DFT results

With r²SCAN, we obtain for NiCu4Al5(101) surface in P4/mmm, No. 123 (8.7-Å-thick slab) a work function of 4.43 eV.

Calculations on indium replacing silicon (InSi) in Co3Si in P6_3/mmc, No. 194 (on 1 of 6 sublattice sites) with PBEsol yield a density of states within about 0.4 eV of the Fermi level of 1.335 states/eV per atom, a spin polarisation near the Fermi level of -48.24 %, a net spin moment of the cell of 18.1 μB and a largest spin moment on one atom of 1.107 μB.

Calculations on TiIn3(100) surface in I4/mmm, No. 139 (8.3-Å-thick slab) with r²SCAN yield a work function of 4.32 eV.

Calculations on lead replacing germanium (PbGe) in GeCu2O4 in C2/c, No. 15 (on 1 of 4 sublattice sites) with r²SCAN yield a substitution energy of 2.84 eV.

Calculations on chromium replacing niobium (CrNb) in niobium diarsenide (NbAs2) in C2/m, No. 12 (6.25% Cr doping) with HISS (remark: doubtful: the moment doesn't fit the electron count, so bands are partly filled on this k-mesh) yield a theoretical gap between filled and empty levels of 0.000 eV, a net spin moment of the cell of 1.25 μB and a largest spin moment on one atom of 3.245 μB.

With DD-RSH-CAM, we obtain for tantalum replacing hafnium (TaHf) in HfNb3O6 in R-3, No. 148 (on 1 of 4 sublattice sites) a theoretical widest gap near the Fermi level of 1.268 eV, a theoretical gap between filled and empty levels of 0.856 eV, a net spin moment of the cell of 1 μB and a largest spin moment on one atom of 0.071 μB.

With optB86b-vdW, we obtain for BaMn2Al9 in P6/mmm, No. 191 (remark: doubtful: it includes the strain energy of another functional's geometry) a formation energy of -0.26 eV per atom.

With HSE06, we obtain for chalcopyrite copper gallium ditelluride(110) surface (6.4-Å-thick slab) an electron affinity of 4.56 eV.

Calculations on SrY3In2(110) surface in Pmc2_1, No. 26 (9.3-Å-thick slab) with PBEsol yield a work function of 3.37 eV.

In experiments on NaAsS2 (P21/c), the band gap is 2.23 eV. With MN12-SX, we obtain for NaAsS2 in Cc, No. 9 a theoretical widest gap near the Fermi level of 2.366 eV and a theoretical gap between filled and empty levels of 2.366 eV.

With r²SCAN, we obtain for Ru4Ir5(100) surface in I4/mmm, No. 139 (8.1-Å-thick slab) a density of states within about 0.2 eV of the Fermi level of 1.173 states/eV per atom.

In the lab, undoped WO3 (P21/c) shows a band gap of 2.6 eV. Calculations on lead replacing tungsten (PbW) (site 2 of 2) in monoclinic tungstia in P2_1/c, No. 14 (on 1 of 8 sublattice sites) with r2SCANh (remark: doubtful: a hybrid seldom loses a moment, so this one has probably kept a false state from its start) yield a theoretical widest gap near the Fermi level of 2.156 eV, a theoretical gap between filled and empty levels of 0.000 eV, a net spin moment of the cell of 0.000 μB and a largest spin moment on one atom of 0.004 μB.